SrLaAgSe₃ (space group P2₁/m, monoclinic), (010) facet, 8.5 Å film
functional: r²SCAN
IP: 5.09 eV

Cu₂ZrSSeTe (space group C2/m, monoclinic)
functional: GGA-PBEsol
lowest zone-center optical phonon frequency (negative if imaginary): 45.00 cm-1

Sc₄Ru₃Si, film with its surfaces parallel to the (110) planes, about 9 Å thick (on the ordered crystal's own axes), with Ni for the outermost Ru
functional: DFT-LDA
DOS within ~0.2 eV of E_F: 0.633 states/eV per atom

Sc2FeZnC (space group C2/m)
functional: r²SCAN
volume: 15.0 Å3/atom

YScInN3 (space group Pmmn)
functional: PET-OMat-S (machine-learned potential)
remark: without LO-TO splitting
maximum zone-center phonon frequency (no LO-TO splitting): 572 cm-1

CaB₂GeO₆ (space group R3̄, rhombohedral), gallium at the germanium position (GaGe), 1 in 4
functional: HSE
remark: doubtful: it includes the strain energy of another functional's geometry
substitutional energy: 2.59 eV

monoclinic zirconium oxide (space group P2₁/c, monoclinic), gadolinium at the zirconium position (GdZr), 1 in 8
functional: GGA-PBEsol
calculated widest gap in the density of states around E_F: 3.481 eV
calculated gap between the highest occupied and lowest unoccupied levels: 0.000 eV
lab value: undoped ZrO2 (P21/c): band gap 5.5 eV

Fe₅Co₃B₈ (space group Pm, monoclinic), neutral boron monovacancy (VB) (site 3 of 8), 32-atom cell
functional: PBEsol+DMFT
largest paramagnetic-state d-shell local moment at long times: 1.230 μB
largest instantaneous d-shell moment m_inst: 2.009 μB

Au₈Cu₇Mo (space group I4/mmm, tetragonal), middle pair
functional: HSE
remark: doubtful: it includes the strain energy of another functional's geometry
pair binding energy (negative = bound): -1.889 eV

Cd₂Zn₃STe₄ (space group Cm, monoclinic), neutral hydrogen interstitial defect (Hᵢ), 40-atom cell, from the pure elements
functional: GGA-PBEsol
defect formation energy: 0.80 eV

Ca₆Pd₅ (space group C2/m, monoclinic), platinum at the palladium position (PtPd) (site 1 of 3), 1 in 15
functional: r²SCAN
length of lattice vector a: 8.585 Å
b-axis length: 14.86 Å
lattice parameter c: 4.951 Å
mean dopant-site bond length (CN = 8): 3.009 Å
relative change in volume per atom: -0.287 %

A15 Nb3Sn (space group Pm-3n), Si substituting for Sn, 1 in 8
functional: PET-OMat-S (machine-learned potential)
substitutional energy: -0.67 eV

PuCl3 (space group P63/m), (0001) surface, 8.3 Å film
functional: MS0
remark: doubtful: it includes the strain energy of another functional's geometry
γ_surf: 0.04 J m⁻²

Ta₈Nb₄Si₄C₁₅P (space group P3m1, trigonal)
functional: AM05
DOS within ~0.4 eV of E_F: 0.390 states/eV per atom

V₃W₆Cr₂, film with its surfaces parallel to the (110) planes, about 8 Å thick (on the ordered crystal's own axes), with Mo for the outermost Cr
functional: HISS
DOS within ~0.2 eV of E_F: 0.533 states/eV per atom

stannite Cu2CdSiTe4 (space group I-42m), Cl substituting for Te, 1 in 16
functional: r²SCAN
calculated widest gap in the density of states around E_F: 0.324 eV
calculated gap between the highest occupied and lowest unoccupied levels: 0.324 eV

ordered Ta₀.₃₇₅Nb₀.₆₂₅ (space group P4/mmm, tetragonal), (110) facet, 11.6 Å film
functional: MACE-MPA-0 (machine-learned potential)
γ_surf: 2.09 J m⁻²

NbSe₂ (niobium(IV) selenide) (space group P6₃/mmc, hexagonal), bismuth at the selenium position (BiSe) (site 2 of 2), 1 in 32
functional: r2SCAN+D3(BJ)-ATM+SOC
remark: doubtful: the cells may differ in a second way, such as a distortion that only some of them made, so their differences needn't come from the stated change
DOS within ~0.4 eV of E_F: 0.588 states/eV per atom

FeGa₂Al₆ (space group P6̄2m, hexagonal), (101̄0) facet, 6.1 Å film
functional: GGA-PBEsol
DOS within ~0.2 eV of E_F: 0.556 states/eV per atom
spin polarization around the Fermi energy: -24.90 %
max. atomic spin moment m_s: 0.906 μB

CdHg3ZnSe5 (space group Imm2), (010) surface, 8.5 Å film
functional: HSE
IP: 5.93 eV

KZrO₃ (space group C2/m, monoclinic)
functional: GGA-PBEsol
polycrystalline shear modulus in the Voigt-Reuss-Hill approximation: 43.11 GPa
VRH Young's modulus: 113.8 GPa
highest zone-center phonon frequency of the computed cell: 969.5 cm-1
VRH Poisson's ratio: 0.319
polycrystalline longitudinal elastic wave velocity v_l: 6.261 km/s
S-wave velocity of the polycrystalline material: 3.226 km/s

Mn₄IrCoSi₂ (space group P4̄m2, tetragonal), iron at the iridium position (FeIr), 1 in 4
functional: PBEsol+DMFT
largest paramagnetic-state d-shell local moment at long times: 2.710 μB
largest instantaneous d-shell moment m_inst: 3.046 μB

CsAlTe₃ (space group P2₁/c, monoclinic), neutral tellurium-on-aluminum antisite (TeAl), 40-atom cell
functional: r²SCAN
calculated widest gap in the density of states around E_F: 0.761 eV
calculated gap between the highest occupied and lowest unoccupied levels: 0.406 eV

Rh₇In₃ (space group C2/m, monoclinic)
functional: GGA-PBEsol
ΔE_f: -0.16 eV atom⁻¹

SrCa₂Zn₂ (space group Cmmm, orthorhombic), (100) facet, 4.4 Å film
functional: r²SCAN
work function φ: 2.74 eV

RbHg₂InTe₄ (space group I222, orthorhombic), neutral rubidium self-interstitial (Rbᵢ), 32-atom cell, from the pure elements
functional: HSE
remark: doubtful: it includes the strain energy of another functional's geometry
defect formation energy: -0.47 eV

KGeVCl6 (space group P312), neutral Cl interstitial, 27-atom cell
functional: vdW-DF-C09
net spin magnetisation per cell: 5 μB
max. atomic spin moment m_s: 1.697 μB

Nb₆WPt (space group I4/mmm, tetragonal), (100) facet, 4.6 Å film
functional: SOGGA
remark: doubtful: it includes the strain energy of another functional's geometry
γ_surf: 2.63 J m⁻²

hP12-tungsten diboride
functional: HSE
DOS within ~0.4 eV of E_F: 0.226 states/eV per atom

CaGa₂O₄ (monocalcium gallate) (space group Fd3̄m, cubic), sodium at the calcium position (NaCa), 1 in 4
functional: r2SCAN+D3(BJ)-ATM
substitutional energy: 4.85 eV

ordered InP₀.₂₅As₀.₇₅ (space group R3̄m, rhombohedral), neutral arsenic monovacancy (VAs) (site 2 of 2), 32-atom cell, from the pure elements
functional: GGA-PBEsol
defect formation energy: 0.30 eV

rock-salt HfC (space group Fm-3m), Ni substituting for Hf, 1 in 16
functional: r²SCAN
length of lattice vector a: 4.620 Å
mean dopant-site bond length (CN = 6): 2.301 Å
relative change in volume per atom: -1.341 %